MACE-MPA-0+D3(BJ) (machine-learned potential) gives In7As2Sb5 [R3m] a formation energy per atom of -0.06 eV/atom.

DFT-PBEsol gives monoclinic Tl2BaSn2Te4 [C2/m, #12] (uniaxial [010] strain of +1.5%) a wavenumber of the lowest-lying optical phonon at the Brillouin zone centre (negative if imaginary) of 21.92 1/cm.

hybrid DFT (HSE06) gives B3P2Sb [P-4m2] a formation energy per atom of -0.10 eV/atom.

DFT (r2SCAN) predicts that tetragonal RuPtNiAl3 [P4mm, #99] has a lattice parameter a of 3.031 Å, a cell length c of 8.572 Å, a theoretical density of 9.186 g/cm^3, an average nearest-neighbor distance of 2.544 Å and a mean interatomic distance between platinum and its 14 nearest neighbouring atoms of 2.787 Å.

GW (G0W0 from r²SCAN) predicts that orthorhombic SnSi2O6 [Ima2, #46] has a calculated energy band gap of 6.38 eV.

PET-OMat-S (machine-learned potential) predicts that Ti2WC2 [R3m] has a VRH shear modulus G of 129.4 GPa, an E_Hill of 326.4 GPa, a stiffness matrix element C11 of 435.3 GPa, a stiffness matrix element C12 of 117.1 GPa, a stiffness matrix element C13 of 134.5 GPa and a stiffness matrix element C33 of 403.5 GPa.

PET-OMAD-S (machine-learned potential) predicts that Y2C electride [R-3m] (remark: without LO-TO splitting) has an ω_max(Γ) of 407 1/cm.

WC gives tetragonal SnGe4C [I-4m2, #119] (at 3 gigapascals) a cell volume per atom of 19.8 Å^3/atom.

rVV10 predicts that trigonal In2ZrH6 [P-3m1, #164] (remark: doubtful: it relaxed to a cell whose proportions differ from the given one's by over 8%) has a mean density of states in a window of roughly ±0.2 eV centred on E_F of 0.313 states/eV per atom.

PET-OMat-S+D3(BJ) (machine-learned potential) predicts that monoclinic InSbTe2Se [P2_1/m, #11] has a formation energy per atom of -0.12 eV/atom.

DFT (r2SCAN) predicts that wolframite-type indium vanadate [P2/c, #13] has a cell volume per atom of 11.0 Å^3/atom. In experiments on InVO4 (Cmcm), the volume is 13.53 Å³/atom (diffraction).

hybrid DFT (HSE06) gives hexagonal CsCaScF6 [P-6, #174] a calculated energy band gap of 8.19 eV.

DFT-PBEsol gives hexagonal barium chloride (BaCl2) [P-62m, #189] an ω_max(Γ) of the simulation cell of 220.1 1/cm.

r²SCAN+D3(BJ) gives tetragonal SrLu2S2H4 [I4/mmm, #139] (uniaxial [100] strain of -0.5%) a cell volume per atom of 14.3 Å^3/atom.

BEEF-vdW gives trigonal BaCdO2 [P3_121, #152] a formation energy per atom of -1.89 eV/atom.

MS1 predicts that tetragonal Ti2TaNbGe2 [P-4m2, #115] has a mean density of states in a window of roughly ±0.2 eV centred on E_F of 0.534 states/eV per atom.

r²SCAN+D3(BJ) gives triclinic H2AlBr5 [P1, #1] (remark: doubtful) a directional harmonic mean hole mass ⟨1/m_h*⟩⁻¹ of 3.928 m0.

PET-MAD-S 1.6 (machine-learned potential) predicts that cubic Rb4AuCl3 [Pm-3m, #221] has a wavenumber of the lowest-lying optical phonon at the Brillouin zone centre (negative if imaginary) of 30.85 1/cm.

DFT-PBEsol predicts that monoclinic Ba3LaO4 [C2/m, #12] has a cell volume per atom of 19.3 Å^3/atom.

TM predicts that rock-salt gallium telluride has a cell volume per atom of 24.1 Å^3/atom. In experiments on GaTe (C2/m), the volume is 29.94 Å³/atom (diffraction).

DFT-PBEsol gives IrB4 [R-3m] a basal-plane ρλ of 12.26 10⁻¹⁶ Ω m², a product of resistivity and electron mean free path along the c direction of 11.19 10⁻¹⁶ Ω m², a Poisson's ratio (Hill) of 0.333, a polycrystalline longitudinal sound velocity of 6.570 km s⁻¹, a polycrystalline transverse sound velocity of 3.287 km s⁻¹ and a θ_D from elastic constants of 542.7 K.

PET-OMat-S (machine-learned potential) gives hexagonal AgCuFe2O4 [P-6m2, #187] (remark: without LO-TO splitting) an ω_max(Γ) of 712 1/cm.

LAK gives rhombohedral Mg2SeTe [R-3m, #166] a calculated E_g^dir of 1.892 eV.

DFT-PBEsol predicts that tetragonal Al3AsSb2 [I-4m2, #119] (-3.6% equibiaxial strain in (001)) has a calculated energy band gap of 0.77 eV.